magnesium aluminate spinel (Fd3̄m), (110) in-plane biaxial strain of -1.5% by HSE06+BSE => index of refraction at 589 nm (excitons included) 1.802 [lab value: unstrained MgAl2O4 (spinel, Fd-3m): refractive index = 1.719 (at 589 nm, artificial)]
monoclinic Sn₃Br₈ (P2₁/c) by HLE17 => calculated minimum direct band gap 1.329 eV
hexagonal ZnCoLa (P6̄2m) by optB86b-vdW => calculated Eg 0.0 eV
orthorhombic RbCs₃OI₂ (Immm), (001) plane strained biaxially by +2%, remaining dimensions unchanged by GGA-PBEsol => calculated Eg 1.0 eV
trigonal Nb₂W₂CN (P3m1) by WC (remark: doubtful: it includes the strain energy of another functional's geometry) => enthalpy of formation -0.4 eV/atom
wurtzite CdSe (P63mc), +2.4% uniaxial strain along [1-100] by HSE06 hybrid DFT => lattice parameter a 4.415 angstrom, unit cell dimension c 7.046 angstrom, calculated density 5.440 g/cm3, mean distance to the closest neighbouring atom 2.665 angstrom, shortest center-to-vertex distance in the Cd coordination polyhedron 2.665 angstrom, longest center-to-vertex distance in the Cd coordination polyhedron 2.676 angstrom [lab value: unstrained CdSe (P63mc): density = 5.74 g/cm³ (300 K); unstrained CdSe (hexagonal, point group 6mm, P63mc): a = 4.3 Å (single crystal)]
cubic Fe₃Al (triiron aluminide) (Fm3̄m), -0.75% uniaxial strain parallel to [110] by GGA-PBEsol => calculated Eg 0.0 eV [lab value: unstrained Fe3Al (Fm-3m): band gap = 0 eV (metallic, no gap)]
AuAs3O6 (P2/m) by GGA-PBEsol => calculated density 6.558 g/cm3, mean distance to the closest neighbouring atom 1.997 angstrom, lattice parameter a 3.922 angstrom, unit-cell parameter b 5.182 angstrom, unit cell dimension c 6.552 angstrom, β (conventional cell) 100.1 °
HfZrC2 (P-6m2) by SOGGA => calculated Eg 0.0 eV
tetragonal ordered NiGe₀.₅Si₀.₅ (P4/nmm), (001) in-plane biaxial strain of +1.5% by r2SCAN meta-GGA (remark: doubtful) => average DOS within approximately ±0.2 eV of the Fermi level 0.298 states/eV per atom, E(ε) − E(0) 4.299 meV/atom
monoclinic ordered Hf₀.₅Ti₀.₅CrN (Pm), shear strain of +1.5% between the [100] and [010] directions by GGA-PBEsol => magnetic moment per atom 0.2 μB/atom
cubic In₂Sr₆O (Fm3̄m), -0.5% uniaxial strain parallel to [111] by HSE12s => V/N 34 A^3/atom
orthorhombic LiGaSe₂ (lithium gallium selenide) (Ibam) by r²SCAN+D3(BJ) => calculated Eg 2.0 eV [lab value: LiGaSe2 (Pna21): band gap = 3.3 eV (powder, diffuse reflectance)]
monoclinic Cr₃Ti₅C₂N₂ (C2) by PET-OMat-S (machine-learned potential) (remark: without LO-TO splitting) => highest Γ-point phonon frequency 704 cm^-1
orthorhombic FeZr₂Hf₄As₂ (Amm2), -1% uniaxial strain parallel to [010] by HSE12 => average DOS within approximately ±0.2 eV of the Fermi level 0.405 states/eV per atom, E(ε) − E(0) 1.153 meV/atom, uniaxial tensile stress (negative in compression) -2.026 GPa
tetragonal Al₈Fe₄La (I4/mmm), (001) in-plane biaxial strain of -0.75% by TM => magnetic moment per atom 0.5 μB/atom